Simulation summary

W3Ru in Immm, No. 71 by PET-MAD-S 1.6 (machine-learned potential) → minimum optical phonon frequency ω_min at the Γ point (imaginary modes negative) 118.9 1/cm
NbSnS2Se2 in P-3m1, -1.2% biaxial strain in the (0001) plane by r²SCAN+D3(BJ) (remark: without LO-TO splitting) → highest optical phonon frequency at Γ 376 1/cm
Al3NAs2 in I-4m2, No. 119 by PBEsol → minimum optical phonon frequency ω_min at the Γ point (imaginary modes negative) 78.83 1/cm, average lattice thermal conductivity at 300 K 17.22 W m-1 K-1, κ_lat ⊥ c at 300 K 20.41 W m-1 K-1, κ_l,avg (300 K, no isotope scattering) 17.22 W m-1 K-1
ScPb2TaO6 in Amm2, No. 38 by PBEsol → compression modulus 121 GPa
O1-NiO2 in P-3m1, No. 164, -0.75% uniaxial strain parallel to [1-100] by LDA → volume 9 Å3/atom
InGa5Sb6 in R3, +1% biaxial strain in the (0001) plane by PET-OMAD-S (machine-learned potential) (remark: without LO-TO splitting) → highest optical phonon frequency at Γ 207 1/cm
Cu6TeSe6 in R-3m by r2SCAN → volume 21 Å3/atom
MgSiAsP in I212121 by PBEsol → volume 22 Å3/atom
La2NiZn in Amm2, No. 38, biaxial ε_∥ = +3%, (001) plane by r²SCAN+SOC → mean density of states in a window of roughly ±0.2 eV centred on E_F 0.921 states/eV per atom, mean magnitude of the group velocity on the Fermi surface 2.439 10⁵ m/s
ordered In0.8Al0.2As in Imm2, No. 44 by PET-MAD-S 1.6 (machine-learned potential) → elastic Debye temperature θ_D 253.8 K
Y5Si2O12 in C2/m, No. 12 by r2SCAN → formation enthalpy -3.5 eV per atom
Hf4Zr in I4/m, on the lattice of Sc4Zr by HISS → mean density of states in a window of roughly ±0.2 eV centred on E_F 0.975 states/eV per atom
ordered Hg0.25Zn0.75S0.25Te0.75 in P3m1, No. 156, biaxial ε_∥ = +0.8%, (10-10) plane by PBEsol+U → strain-induced change in total energy 0.792 meV/atom, average in-plane stress (σ_xx + σ_yy)/2 (tensile > 0) 0.652 GPa
rock-salt CdSe, biaxial ε_∥ = -1%, (001) plane by PBEsol → minimum optical phonon frequency ω_min at the Γ point (imaginary modes negative) 83.69 1/cm
PdAu2Zn2 in R-3m, No. 166 by HSE06 → mean density of states in a window of roughly ±0.2 eV centred on E_F 0.186 states/eV per atom, VRH shear modulus G 44.62 GPa, E_VRH 120.3 GPa, elastic stiffness coefficient c11 222.6 GPa, elastic stiffness coefficient c12 116.3 GPa, elastic stiffness coefficient c13 90.24 GPa
SiS2 in Pna21, -0.75% biaxial strain in the (001) plane by PBEsol (remark: without LO-TO splitting) → highest optical phonon frequency at Γ 563 1/cm [observed: unstrained SiS2 (bulk chain structure of edge-sharing tetrahedra, Ibam): highest zone-centre phonon 630 cm⁻¹ (Raman)]